Computed values

compound, space group, method, theoretical E_gap [eV], experiment
NiIrZnIn, "F-43m, No. 216", r²SCAN, 0.0, -
langasite-type Ba3Ga2Ge4O14, -, HSE06, 4.3, -
SrPb2S3, "Immm, No. 71", HSE06, 2.0, -
LiSr2CuAs2, "P-6m2, No. 187", HSE06, 1.2, -
ordered Hg0.2Cd0.8Te, "R3m, No. 160", HSE06, 1.0, "Hg0.2Cd0.8Te (alloy, F-43m): band gap 1.05 eV (300 K, optical transmission)"
Na5SiAs3, "P2_1/c, No. 14", HSE06, 1.6, -
Sr2TeI2, "P-3m1, No. 164", HSE06, 3.5, -
CdPdCl4, "P2_1/c, No. 14", HSE06, 2.4, -
BaTiIrO6, "P312, No. 149", HSE06, 2.0, -
TlCr2Te4, "R-3m, No. 166", HSE06, 0.0, -
La2PH3, "P-3m1, No. 164", HSE06, 1.5, -
Rb3Sc3PaS8, R-3m, HSE06, 1.4, -
KCdAsF6, P312, HSE06, 5.6, -
Na2Ni(C5O5)2·6H2O, "P-1, No. 2", HSE06, 2.7, -
NiScF5, "C2/c, No. 15", HSE06, 6.3, -
BaBiZnF7, "P2_1/c, No. 14", HSE06, 6.7, -
La4RuSeS2, "P2/m, No. 10", r²SCAN+rVV10, 0.0, -
Cr2Pd9Sb, "P4/mmm, No. 123", r²SCAN, 0.0, -
Ca2GeSe4, "Pnma, No. 62", HSE06, 2.8, -
K2SrCu(NO2)6, Fmmm, HSE06, 2.8, -
KMgScS3, "P2_1/m, No. 11", HSE06, 3.3, -
Sr2AgSb, Fm-3m, HSE06, 0.3, -
YBi2SbO8, Cmmm, HSE06, 0.0, -
MgTiO3, "P-1, No. 2", HSE06, 5.2, "MgTiO3 (geikielite, R-3): band gap 3.7 eV"